* ScNi2Si2 (space group I4/mmm, No. 139): r²SCAN modulus of elasticity in shear 68 GPa, Young's modulus (Y) 178 GPa
* H5As3O10 (space group P-1, No. 2): the RPA on the volume (on r2SCAN's orbitals) RPA equilibrium volume 10.28 A^3/atom; vs expt.: volume = 10.29 Å³/atom (diffraction)
* Ba2CaP2 (space group Ibam, No. 72): HSE06 computed E_gap 1.15 eV
* Ga2AlPSe3 (space group Cm, No. 8): r2SCAN+rVV10 theoretical density 4.44 g/cm³, energy above the convex hull of competing phases 26 meV/atom, energy of cohesion 3.79 eV per atom
* ZnBe3Te4 (space group P-43m, No. 215): AFQMC on cohesion (with the RPA's size correction) auxiliary-field QMC cohesive energy E_coh 3.185 eV per atom, fraction of the cohesive energy due to electron correlation 36 %
* dhcp La (space group P63/mmc): r²SCAN theoretical density 6.19 g/cm³, energy above the convex hull of competing phases 0 meV/atom, energy of cohesion 3.93 eV per atom, DOS at the Fermi level 1.63 per eV per atom; vs expt.: density = 6.15 g/cm³ (α-La type, 298 K), cohesive energy = 423 kJ/mol (enthalpy of atomisation)
* cubic BaZrO3 (space group Pm-3m): HSE06 magnetization M 0.00 μ_B/atom
* MnFeP2 (space group P21/m, No. 11), reaction: anode_Li: the RPA on a reaction (on r2SCAN's orbitals, with some energies from r2SCAN) (remark: from its rivals) RPA average voltage vs. Li down to 0.05 V 0.74 V
* Ta4BeB3(013) slab (space group Pmm2, No. 25): r²SCAN surface energy per unit area 3.73 J/m2
* MgHgSi2As4 (space group I-4), (101) surface: r²SCAN (remark: may be polar) surface energy per unit area 0.75 J/m2
* FeBe (space group Pm-3m, No. 221), without spin polarization: r²SCAN formation enthalpy 0.28 eV per atom
* AlZrN2 (space group P4/mmm): r²SCAN formation enthalpy -1.28 eV per atom
* OsBr2F2 (space group Cmmm, No. 65): r2SCAN+rVV10 magnetization M 0.00 μ_B/atom
* Pd3Ge(101) slab (space group I4/mcm, No. 140): r²SCAN surface energy per unit area 1.35 J/m2
* antiperovskite Co3SnC: r²SCAN magnetization M 0.58 μ_B/atom
* HfSi2O6 (space group C2/c, No. 15): HSE06 computed E_gap 7.44 eV